With PBE, we obtain for AlN (aluminum nitride) (-2.25% strain along the [11-20] axis, no transverse cell relaxation) a ⟨d_NN⟩ of 1.883 Å, a minimum first-shell distance around Al of 1.883 Å and a distance from aluminum to the furthest atom in its first coordination sphere of 1.904 Å.
With PBEsol+D3(BJ), we obtain for tetragonal Ba (barium) [I4/mmm] a mean atomic volume of 52.8 Å³/atom. Experimentally, Ba (Im-3m) has a volume of 62.50 Å³/atom (5 K, diffraction).